DFT results

| formula | space group | system | experiment | functional | remark | atomic volume [A^3/atom] |
|---|---|---|---|---|---|---|
| fcc elemental iron | - | - | volume 11.58 Å³/atom (diffraction) | PBE | not the ground state | 10.5 |
| niobium tungsten carbide (NbW2C3) | P3m1 | P3m1-type order, 17% pairs of dissimilar atoms | - | PBEsol | - | 12.8 |
| intermetallic MgHfAgTl | F-43m | - | - | r²SCAN | - | 20.4 |
| PbH2GeO4 | I-42d | at 6 GPa | - | r²SCAN | - | 11.0 |